Zr2SeTe3 (Pm, monoclinic) was studied in PBE+D3(BJ), where its density of states within about 0.4 eV of the Fermi energy equals 0.308 states/eV per atom.
Within PET-OMat-S (machine-learned potential), WHfO5 (Pm, monoclinic) is found to have a lowest zone-center optical phonon frequency (negative if imaginary) of 19.15 cm⁻¹.
Experiment gives ZnAg (Pm-3m) a volume of 15.72 Å³/atom (diffraction). beta′-ZnAg was studied in PET-OMAD-S (machine-learned potential), where its volume per atom equals 15.1 Å³/atom.
Hf2TiS6 (P-3m1) was studied in optB88-vdW, where its hole eff. mass (directional harmonic avg.) equals 0.595 m₀.
Within DFT (PBE), GaIn3P2As2 (Cm, monoclinic) (under biaxial strain of -1.6% in the (010) plane) is found to have a strain energy Es of 4.893 meV atom⁻¹ and a mean in-plane stress σ∥ (positive = tensile) of -1.871 GPa.
YGa3O6 (R3) was studied in HSE06@PBE, where its calculated direct gap Eg,dir equals 4.332 eV.
Nb3TaP4 (Cc, monoclinic) (Cc chemical order, 50% hetero-pairs) was studied in PET-OMAD-S+D3(BJ) (machine-learned potential), where its volume per atom equals 15.0 Å³/atom.
tetragonal LaC2 (I4/mmm) was studied in r2SCAN meta-GGA, where its lowest zone-center optical phonon frequency (negative if imaginary) equals 282.4 cm⁻¹.